magnesium metasilicate post-perovskite (space group Cmcm, no. 63) (+3.38% shear, axes [010] and [100]) was studied in rigid-ion Morse (force field) (remark: without LO-TO splitting), where its highest-frequency Γ mode without LO–TO splitting equals 936 cm-1. Experiment gives unstrained MgSiO3 (R-3) a highest zone-centre phonon of 802 cm⁻¹ (powder, 293 K, Raman spectroscopy). Within HSE, Ti2AgAl3 (space group Cmmm, no. 65) (remark: without LO-TO splitting) is found to have a highest-frequency Γ mode without LO–TO splitting of 339 cm-1. SnB2TiO6 (space group R-3, no. 148) was studied in GGA-PBEsol (remark: without LO-TO splitting), where its highest-frequency Γ mode without LO–TO splitting equals 1209 cm-1. Within PET-MAD-S 1.6 (machine-learned potential), Sr2CdSb2 (space group Cmc2_1, no. 36) ([001] axis strained uniaxially by -0.5%) (remark: without LO-TO splitting) is found to have a highest-frequency Γ mode without LO–TO splitting of 161 cm-1.